1. Sr2NdIn (Fm-3m): PBE volume 37.9 Å³/atom
2. ordered Mg0.8Cd0.2O (I4/m): r2SCAN volume 10.2 Å³/atom
3. cubic fluorite stannic oxide: LDA (remark: without LO-TO splitting) highest zone-center phonon 530 cm-1 [expt.: SnO2 (rutile, P42/mnm): highest zone-centre phonon 779.2 cm⁻¹ (powder, Raman)]
4. TiN (Fm-3m), on the lattice of ZrN: r2SCAN elastic constant C44 131.8 GPa, Poisson's ratio (Hill average) 0.139, longitudinal speed of sound in a polycrystal 6.833 km/s, transverse speed of sound in a polycrystal 4.425 km/s, elastic Debye temperature 630.1 K [expt.: unstrained TiN (cubic, Fm-3m): Poisson's ratio 0.19; unstrained TiN (rock-salt (B1), Fm-3m): Debye temperature 636 K]
5. WSSe (P-6m2): optB88-vdW volume 19.8 Å³/atom
6. HfPtSe4 (P2/m): r2SCAN+D3(BJ) density 8.144 g/cm³, mean distance to the nearest neighbour 2.565 Å, lattice constant a 6.069 Å, lattice constant b 3.740 Å, lattice constant c 6.196 Å, β of the conventional cell 91.57 °
7. Pt5AgCu3Al3 (P2/m), ε_biax = -1% in the (100) plane: MACE-MPA-0 (machine-learned potential) volume 14.1 Å³/atom
8. ordered Sc0.5Al0.5N (P4/mmm), ε_biax = -1% in the (001) plane: PBE (remark: doubtful) mean electronic relative permittivity 9.614
9. ScYO3 (C2/m): PBEsol (remark: doubtful) hole mass (harmonic mean over directions) 1.276 m_e
10. B1 sodium hydride, ε_biax = -1% in the (001) plane: LDA volume 12.5 Å³/atom [expt.: unstrained NaH (Fm-3m): volume 14.53 Å³/atom (diffraction)]
11. Sn3GeO8 (Cmmm): revPBE volume 12.0 Å³/atom
12. Ti3Co3Ge2Si (P-6), ε_biax = +1% in the (0001) plane: SevenNet-0 (machine-learned potential) energy relative to the unstrained cell 1.198 meV/atom, mean in-plane stress, positive in tension 1.350 GPa